Q: What does B3LYP give for Ga₄Al₃As₇ [R3] (under 4 GPa) (remark: doubtful: the result may owe much to the strain of another method's geometry)?
A: The theoretical minimum direct energy gap is 2.689 eV.

Task: estimate the MS-B86bl result for In₃As₂Sb [P3̄m1] (-1.2% strain applied along the [0001] axis).
Answer: mean density of states in a window of roughly ±0.2 eV centred on EF 0.471 states/eV per atom

Q: What does DFT (LDA) give for Ca2Au6In [Fm-3m] (remark: doubtful: it includes the strain energy of another functional's geometry)?
A: The enthalpy of formation is -0.41 eV/atom.

Q: What does HSEsol give for AlB2-type zirconium diboride [P6/mmm] (-1% strain applied along the [11̄00] axis)?
A: The atomic volume is 9.9 A^3/atom.
In the lab, unstrained ZrB2 (P6/mmm) shows a volume of 10.18 Å³/atom (diffraction).